Calculated properties

Crystal & Symmetry & System & Method & Remark & Result & lab value \\
\hline
β-beryllia & - & uniaxial strain ∥ [110]: +1% & MS0 & - & energy difference ΔE with respect to the unstrained lattice 0.717 meV atom⁻¹; σ (uniaxial, tension positive) 3.630 GPa & - \\
monoclinic MgZnSn$_{2}$As$_{4}$ & Pc, #7 & - & r²SCAN & - & calculated min. direct gap 0.669 eV & - \\
orthorhombic Ag$_{8}$CuNi & Cmmm, #65 & -1.5% equibiaxial strain in (001) & EAM (force field) & - & frequency of the lowest Γ-point optical mode (negative values denote imaginary frequencies) 67.37 cm^-1 & - \\
orthorhombic InSe (indium monoselenide) & Pnnm, #58 & - & HSE06 & - & cell volume per atom 28 Å³ per atom & - \\
trigonal Mg$_{2}$PbS$_{3}$ & P$\bar{3}$m1, #164 & -1% equibiaxial strain in (0001) & PBEsol+D3(BJ) & - & energy difference ΔE with respect to the unstrained lattice 1.648 meV atom⁻¹; direction-averaged in-plane stress σ$_{ip}$ (positive for tension) -1.309 GPa & - \\
WPtCu & P4/nmm & +2% biaxial strain in the (110) plane & HSE06 & - & cell volume per atom 15 Å³ per atom & - \\
Si2CGe & Pmm2 & -1.5% uniaxial strain along [010] & PBEsol & doubtful: the k-mesh, or the interpolation on it, may be too coarse & lattice parameter a 3.414 Å; lattice parameter b 3.516 Å; unit cell dimension c 5.101 Å; min. Ge–1NN distance 2.070 Å; distance from Ge to its farthest first-shell neighbor 2.323 Å; strain averaged over the two transverse directions 0.572 % & - \\
orthorhombic SiO$_{2}$ (silicon dioxide) & C222$_{1}$, #20 & under 6 GPa & PBEsol & without LO-TO splitting & maximum zone-center phonon frequency (no LO-TO splitting) 1261 cm^-1 & SiO2 (P42/mnm) at ambient pressure: highest zone-centre phonon 966.2 cm⁻¹ (Raman) \\
trigonal NaGeO$_{6}$I & P312, #149 & - & PBEsol & - & average electron effective mass 0.53 mₑ & - \\
Zn4Si & Cmmm & - & HSE06 & - & formation energy 0.2 eV atom⁻¹ & - \\
Mn4Pt4BiSb3 & P-43m & - & PBEsol & - & C$_{44}$ 37.00 GPa; largest on-site spin moment 3.938 Bohr magnetons; Poisson's ratio (Hill) 0.390; v$_{L}$ (polycrystal) 3.790 km s⁻¹; v$_{t}$ (polycrystal) 1.611 km s⁻¹; Debye characteristic temperature from elastic data 200.7 K & - \\
monoclinic ZnMoO$_{4}$ (zinc molybdate) & P2$_{1}$/c, #14 & - & r²SCAN & doubtful: the cell may not be fully relaxed & cell volume per atom 26 Å³ per atom & ZnMoO4 (P-1): volume 14.27 Å³/atom (diffraction) \\